DFT results

According to HLE16, ScIn3O6 [R3] has a computed direct band gap of 3.299 eV.
At the HSE06 hybrid DFT level, Cs$_{2}$InCl$_{5}$ [I4mm, No. 107] shows a computed direct band gap of 4.934 eV.
At the DFT-LDA level, YZnAsO [P4/nmm, No. 129] shows a computed direct band gap of 1.110 eV. Measurements on it find a band gap of 1.9 eV (optical).
At the r2SCAN meta-GGA level, Al$_{3}$B$_{2}$P$_{3}$As$_{2}$ [R3m, No. 160] (biaxial ε$_{∥}$ = -1.5%, (0001) plane) shows a computed direct band gap of 0.913 eV.